Task: estimate the phonons alone in r2SCAN, at 300 K result for intermetallic Ca2Pd2Cd [C2/c, monoclinic].
Answer: electron mean free path at 300 K 11.7 nm and phonon-limited electrical resistivity at 300 K (r2SCAN, including any spin-orbit correction) 16.06 micro-ohm cm

Task: estimate the r2SCAN+rVV10 result for a (10-1)-oriented surface of holmium scandium selenide Ho2Sc3Se6 [C2/m, monoclinic].
Answer: surface energy 0.68 J/m²

Q: What does r2SCAN give for intermetallic La2Rh [Pnma, orthorhombic]?
A: The phonon-limited resistivity at 300 K along the most conductive direction (r2SCAN) is 92.85 micro-ohm cm, the resistivity ratio of the least conductive to the most conductive direction at the r2SCAN level is 1.27, the phonon-limited resistivity at 77 K from the Ziman formula (r2SCAN) is 24.33 micro-ohm cm, the r2SCAN relative temperature coefficient of the electron-phonon resistivity, d(ln ρ)/dT, at 300 K is 0.340 % per K, the Drude mean free time of electrons at 300 K from the r2SCAN functional is 5.6 fs and the r2SCAN plasma frequency is 2.85 eV.

Q: What does r2SCAN give for the scandium zirconium sulfide ScZr4S8 [R-3m, rhombohedral]?
A: The average volume per atom is 21.3 Å3/atom.

Q: What does r2SCAN give for ScLaTeO6 [P-31c, trigonal]?
A: The average volume per atom is 14.1 Å3/atom.

Q: What does the bands' velocities (r2SCAN, with PBEsol's spin-orbit correction) give for Sc4SbTe3 [P-3m1, trigonal] (spin-orbit: if heavy)?
A: The plasma energy ħω_p calculated with r2SCAN, including any SOC shift is 2.77 eV.

Task: estimate the r2SCANh result for Rb2Mo(O2)4 [P21/c] (remark: without LO-TO splitting).
Answer: maximum zone-center phonon frequency (no LO-TO splitting) 976 cm-1

Task: estimate the r2SCAN result for the manganese iridium oxide MnIrO4 [Cmmm, orthorhombic].
Answer: ρ_calc 8.57 g cm⁻³, energy above the lowest-energy combination of other phases 35 meV per atom, E_coh 5.06 eV atom⁻¹ and density of states at the Fermi energy 0.26 per eV per atom

Task: estimate the r2SCAN+U result for α-V2CoO6.
Answer: magnetic moment per atom 0.00 μB/atom
In experiments on it, the saturation moment per atom is 0.5 μB (powder, in a saturating field, 2 K, SQUID-VSM).

Q: What does HSE06+D3 give for the zinc aluminum sulfide ZnAl2S4 [P-3m1, trigonal]?
A: The calculated band-gap energy is 1.45 eV.
Measurements on ZnAl2S4 (layered hexagonal) find a band gap of 4.36 eV.

Q: What does r2SCAN give for the barium tungsten oxide Ba3W2O9 [R-3c, rhombohedral]?
A: The formation enthalpy is -2.92 eV atom⁻¹.

Task: estimate the r2SCAN with the coupling to phonons result for Zr8C3O2 [C2/m, monoclinic].
Answer: Sommerfeld constant γ from r2SCAN 24.29 mJ/(mol K²)